{"compound": "AlGeSb", "space_group": "P-3m1, trigonal", "method": "r2SCAN meta-GGA", "theoretical density [g/cc]": 4.409, "⟨d_NN⟩ [Å]": 2.601, "cell parameter a [Å]": 4.266, "c [Å]": 10.58, "⟨d⟩ from the Al site to its 4 NNs [Å]": 2.635}
{"compound": "Lu2AsO2", "space_group": "I4/mmm", "method": "HSE06 hybrid DFT", "cell volume per atom [Å3/atom]": 17.3}
{"compound": "C6Cl2N2S4", "space_group": "P21/c, monoclinic", "system": "external pressure of 4 GPa", "method": "rVV10", "lowest optical phonon frequency at Γ (imaginary shown as negative) [cm^-1]": 38.63}
{"compound": "Sr2ZrPt3Sb4", "space_group": "P-4m2, tetragonal", "method": "HISS", "cell volume per atom [Å3/atom]": 24.0}
{"compound": "Al6NP4As", "space_group": "P3m1, trigonal", "system": "external pressure of 4 GPa", "method": "r2SCAN meta-GGA", "calculated E_g^dir [eV]": 0.721}
{"compound": "In2AsSb", "space_group": "P4/nmm, tetragonal", "system": "relaxed from P4/nmm", "method": "v2-sregTM", "remark": "doubtful", "mean density of states in a window of roughly ±0.2 eV centred on E_F [states/eV per atom]": 0.335}
{"compound": "Ta2AlC MAX phase", "space_group": "P63/mmc", "method": "GGA-PBEsol", "cell volume per atom [Å3/atom]": 14.1}
{"compound": "alpha-Mg2V2O7", "system": "under uniaxial strain of -2% in the [010] direction", "method": "HSE06 hybrid DFT", "cell parameter a [Å]": 6.646, "b [Å]": 8.223, "c [Å]": 9.539, "theoretical density [g/cc]": 3.406, "⟨d_NN⟩ [Å]": 1.742, "d_min(Mg–first shell) [Å]": 1.999, "expt.": "Mg2V2O7 (alpha, monoclinic, P21/c): a = 6.605, b = 8.414, c = 9.483 Å (powder XRD, on the paper's own axes); unstrained Mg2V2O7 (phase not stated): density 3.1 g/cm³ (298 K)"}
{"compound": "PdGeS4", "space_group": "P2/m, monoclinic", "method": "MS1", "calculated energy band gap [eV]": 0.68}
{"compound": "Co2FeNi6", "space_group": "C2/m, monoclinic", "method": "GGA-PBEsol", "magnetic moment [μB/atom]": 1.09}
{"compound": "In2Al4P3Bi3", "space_group": "P3m1, trigonal", "method": "HSE06 hybrid DFT", "remark": "doubtful: it includes the strain energy of another functional's geometry", "E_form [eV per atom]": -0.20}
{"compound": "CoPt5Zn4", "space_group": "P4/mmm, tetragonal", "system": "+1% equibiaxial strain in (001)", "method": "PBEsol+DMFT", "max. long-lived d moment (PM state) [μB]": 1.877, "max. instantaneous d moment [μB]": 2.006}
{"compound": "TiNb3CN3", "space_group": "P3m1, trigonal", "system": "+1.6% equibiaxial strain in (0001)", "method": "r2SCAN meta-GGA", "mean density of states in a window of roughly ±0.2 eV centred on E_F [states/eV per atom]": 0.414, "E_strain [meV/atom]": 4.221, "⟨σ_∥⟩ (tension positive) [GPa]": 4.154}
{"compound": "Ti7Ru", "space_group": "I4/mmm, tetragonal", "method": "LDA (VWN)", "mean density of states in a window of roughly ±0.2 eV centred on E_F [states/eV per atom]": 1.757}
{"compound": "TiB3", "space_group": "R-3m, rhombohedral", "method": "RPA@r²SCAN", "E_form [eV per atom]": -0.54}
{"compound": "NaTiTa2O6", "space_group": "Fm-3m", "method": "MACE-MPA-0 (machine-learned potential)", "polycrystalline longitudinal sound velocity [km s⁻¹]": 6.342, "isotropic aggregate V_S [km s⁻¹]": 3.020, "Debye temperature Θ_D from the average sound velocity [K]": 433.7}
{"compound": "La3AsS", "space_group": "P21/m, monoclinic", "method": "PET-MAD-S 1.6 (machine-learned potential)", "cell volume per atom [Å3/atom]": 29.8}
{"compound": "Hf2ReS3Se3", "space_group": "Cm", "method": "rVV10", "E_form [eV per atom]": -0.97}
{"compound": "HfNbCoGe2", "space_group": "C2/m, monoclinic", "system": "-1% equibiaxial strain in (001)", "method": "r2SCAN meta-GGA", "mean density of states in a window of roughly ±0.2 eV centred on E_F [states/eV per atom]": 0.438, "E_strain [meV/atom]": 3.053, "⟨σ_∥⟩ (tension positive) [GPa]": -3.147}
{"compound": "Y4C3", "space_group": "I-43d, cubic", "system": "external pressure of 1.5 GPa", "method": "PET-OMat-S (machine-learned potential)", "cell volume per atom [Å3/atom]": 17.3}
{"compound": "SrPtCd6", "space_group": "P4/mmm", "method": "GGA-PBEsol", "mean density of states in a window of roughly ±0.2 eV centred on E_F [states/eV per atom]": 0.493}
{"compound": "Ti3Cu2In3", "space_group": "P-62m, hexagonal", "system": "+0.8% equibiaxial strain in (0001)", "method": "r2SCAN meta-GGA", "magnetic moment [μB/atom]": 0.12}
{"compound": "cubic double perovskite Sr2AlTaO6", "system": "under uniaxial strain of +2% in the [110] direction", "method": "GGA-PBEsol", "calculated energy band gap [eV]": 3.51}
{"compound": "C2H12N12O4", "space_group": "C2/c, monoclinic", "system": "external pressure of 1 GPa", "method": "r²SCAN+D3(BJ)", "calculated E_g^dir [eV]": 2.308}